Simulation summary

r2SCAN0 gives monoclinic CrF$_{2}$ (space group P2$_{1}$/c) a computed band gap of 5.05 eV. optB86b-vdW predicts that orthorhombic LiEuPSe$_{4}$ (space group Ama2) has a computed band gap of 0.06 eV. Measurements on LiEuPSe4 (Ama2) find an optical gap of 2.0 eV (at an unstated temperature). G₀W₀@r2SCAN gives AgCd2GaS4 (space group Pmn21) (on the r2SCAN structure) a computed band gap of 2.41 eV. Experiment gives AgCd2GaS4 (Pmn21) an optical gap of 2.15 eV (orthorhombic, 300 K). HSE06 predicts that CaAlSiN3 (space group Cc) has a computed band gap of 4.75 eV. Measurements on CaAlSiN3 (Cmc21) find an optical gap of 5.3 eV (powder, absorption edge, approximate, diffuse reflection). HSEsol gives tetragonal Cu$_{3}$SbSe$_{4}$ (space group I$\bar{4}$2m) a computed band gap of 0.21 eV. Measurements on it find a band gap of 0.31 eV. B3LYP gives orthorhombic TmFeO$_{3}$ (space group Pnma) (remark: 4f levels left out) a computed band gap of 3.55 eV. B3LYP gives orthorhombic BaH$_{2}$ a computed band gap of 4.56 eV. DD-r2SCANH predicts that C-type Sc$_{2}$O$_{3}$ (geometry: r2SCAN) has a computed band gap of 6.69 eV. In experiments on Sc2O3 (Ia-3), the band gap is 5.7 eV.